First-principles data

| crystal | space group | system | observed | method | result |
|---|---|---|---|---|---|
| monoclinic CN<sub>2</sub>NbW<sub>2</sub> | Pm | - | - | DFT (PBEsol) | crystallographic density D<sub>x</sub> 12.61 g/cc; average nearest-neighbor distance ⟨d<sub>NN</sub>⟩ 2.040 Å; cell parameter a 5.059 Å; b lattice parameter 2.862 Å; unit cell dimension c 5.206 Å; lattice parameter β (conventional cell) 119.0 deg |
| orthorhombic O<sub>3</sub>VY | Imma | - | - | DFT (PBE) | magnetic moment 0.40 μB/atom |
| trigonal GaN<sub>3</sub>ScY | P3m1 | +0.75% biaxial strain in the (0001) plane | - | DFT (PBE) | lattice strain perpendicular to the (0001) planes -0.363 % |
| orthorhombic CuNi | Cmmm | - | - | vdW-DF-C09 | average volume per atom 10.9 A^3/atom |
| V8Al2C3N3 | P3m1 | - | - | PET-OMat-S (machine-learned potential) | ΔH<sub>f</sub> -0.76 eV per atom |
| HfRu2NbO8 | P2/m | - | - | DFT (PBEsol) | average volume per atom 11.2 A^3/atom |
| Li3Fe3PdO8 | R-3m | +0.8% biaxial strain in the (0001) plane | - | DFT (LDA) | N(E) within ~0.4 eV of E<sub>F</sub> 0.630 states/eV per atom; spin polarization near E<sub>F</sub> -6.44 %; maximum site-projected spin moment 3.773 Bohr magnetons |
| CsCl-type AuZn | - | - | C11 141.8 GPa (single crystal, ultrasonic pulse echo), C12 133.9 GPa (single crystal, experiment), C44 54.52 GPa (single crystal, ultrasonic pulse echo) | DFT (PBEsol) | N(E) within ~0.2 eV of E<sub>F</sub> 0.234 states/eV per atom; Voigt–Reuss–Hill shear modulus 23.23 GPa; modulus of elasticity (Hill average) 66.21 GPa; elastic stiffness coefficient c<sub>11</sub> 152.6 GPa; elastic stiffness coefficient c<sub>12</sub> 144.2 GPa; elastic stiffness coefficient c<sub>44</sub> 58.76 GPa |